Calculated properties

crystal, space group, case, theory, remark, result, measured
Mn₂CoGeC, "P4/mmm, tetragonal", -, r²SCAN, not an altermagnet, current spin polarization along the optimal direction 0.00 %; largest altermagnetic band splitting 0.00 eV; average altermagnetic spin splitting 0.000 eV, -
InBS₃, "P1̄, triclinic", -, r2SCAN+rVV10, -, calculated density 3.78 g cm⁻³; energy above the convex hull of competing phases 20 meV atom⁻¹; energy of cohesion 4.24 eV atom⁻¹, -
LiSmO2, Pnma, -, r2SCANh, -, formation energy from the elements -3.09 eV atom⁻¹, -
lithium hexafluoroantimonate, "R3̄, rhombohedral", -, r²SCAN, -, calculated density 3.97 g cm⁻³; energy above the convex hull of competing phases -151 meV atom⁻¹; energy of cohesion 3.92 eV atom⁻¹, -
Zr2Co3Al, R-3m, element: H, r²SCAN, -, calculated band gap after filling with hydrogen 0.00 eV, -
CdMnGeO4, Imma, -, r2SCAN+U+rVV10, -, formation energy from the elements -1.80 eV atom⁻¹, -
GaBN₂, "Pna2₁, orthorhombic", -, r²SCAN, -, calculated min. direct gap 4.56 eV, -
SrZr2VN5, P63/mmc, -, r²SCAN, -, formation energy from the elements -1.32 eV atom⁻¹, -
Nb2O5, C2221, -, r2SCAN+rVV10, -, V/N 11.8 Å³ per atom, Nb2O5 (C2/c): volume 11.91 Å³/atom (diffraction)
SrLuCuFeO5, P4mm, -, r2SCAN+U, -, calculated density 6.96 g cm⁻³; energy above the convex hull of competing phases 28 meV atom⁻¹, -
CoRuO₃, "P1̄, triclinic", -, r2SCAN+U, -, calculated electronic band gap 0.00 eV, -
LuVO₃, "Pnma, orthorhombic", -, r2SCAN+U, -, calculated min. direct gap 1.05 eV, -
In₂SiSe₅, "Cmc2₁, orthorhombic", -, r2SCAN+rVV10, -, magnetization M 0.00 μB per atom, -
VAu5BeSb3, P4/m, -, r2SCAN+rVV10, -, calculated density 12.58 g cm⁻³; energy above the convex hull of competing phases 92 meV atom⁻¹; energy of cohesion 3.65 eV atom⁻¹; D(E_F) 0.36 per eV per atom, -
MgNiFeSnSe₄, "Pmm2, orthorhombic", -, HSE06+D3, -, calculated density 5.46 g cm⁻³, -
SrMo8O12, P4/mnc, -, r²SCAN, -, formation energy from the elements -2.02 eV atom⁻¹, -
Ga₂SiTe₅, "C2/m, monoclinic", -, r2SCAN+rVV10, -, calculated density 5.09 g cm⁻³; energy above the convex hull of competing phases 65 meV atom⁻¹; energy of cohesion 3.13 eV atom⁻¹, -
BaCu₃Ga₅, "P6/mmm, hexagonal", -, r²SCAN, -, V/N 20.1 Å³ per atom, -
Mg2CrRuO6, R3, -, the RPA on the spins' coupling (on r2SCAN+U's orbitals), -, E_AFM − E_FM (RPA) -77 meV per magnetic atom; RPA superexchange coupling across one anion -12.9 meV, -
V₂SiO₄, "Fddd, orthorhombic", -, r2SCAN+U, -, formation energy from the elements -2.45 eV atom⁻¹, -
c-indium oxide, -, -, r²SCAN, -, formation energy from the elements -1.85 eV atom⁻¹, "formation enthalpy -221.3 kcal/mol, or -1.919 eV/atom (298 K)"
Pt₂TiSiS₆, "P6₃/mmc, hexagonal", -, r2SCAN+rVV10, -, V/N 17.6 Å³ per atom, -
LiNiOF, Pmc21, (120) surface, r2SCAN+U, -, γ_surf 0.59 J/m^2, -
Sr₃ScMoO₆, "R3̄c, rhombohedral", -, HSE, -, calculated min. direct gap 2.46 eV, -
cobalt digermanide, "Cmce, orthorhombic", -, r²SCAN, -, calculated density 8.00 g cm⁻³; energy of cohesion 4.17 eV atom⁻¹; D(E_F) 0.331 per eV per atom, CoGe2 (face-centered orthorhombic): density 7.5 g/cm³
Ca₃RuO₅, "P1̄, triclinic", -, r²SCAN, -, calculated density 4.27 g cm⁻³; energy above the convex hull of competing phases 54 meV atom⁻¹; energy of cohesion 5.50 eV atom⁻¹; D(E_F) 0.21 per eV per atom, -
MnAs₂, "Pnnm, orthorhombic", "double counting: fixed, bands: pbesol, kelvin: 600", "PBEsol+DMFT at 600 K with a fixed double counting, paramagnetic", -, band gap of the paramagnetic state from DMFT 0.0 eV; long-time μ_loc (DMFT) 2.90 μ_B; largest DMFT instantaneous on-site magnetic moment (z component) 3.17 μ_B, -
Fe₃Ge₂Si, "P6/mmm, hexagonal", "double counting: fixed, bands: pbesol, kelvin: 600", PBEsol+DMFT at 600 K with a fixed double counting, -, "magnetic-ion character at the poorer band edge in DMFT, set to 0 if gapless or if a wide band determines the gap 0.00 %", -
Ta₃Te₅, "P2₁/m, monoclinic", -, r²SCAN, -, calculated electronic band gap 0.00 eV, -
Sr₂O(O₃), "P4₂, tetragonal", -, r²SCAN, -, V/N 21.4 Å³ per atom, Sr2O(O3) (I4/mmm): volume 13.76 Å³/atom (diffraction)
Y₂MgPdO₅, "Pna2₁, orthorhombic", -, r²SCAN, -, V/N 13.3 Å³ per atom, -
CsAlSe2, C2/c, -, diffusion Monte Carlo on cohesion (with LDA's fixed nodes), -, DMC cohesive energy 3.79 eV atom⁻¹, -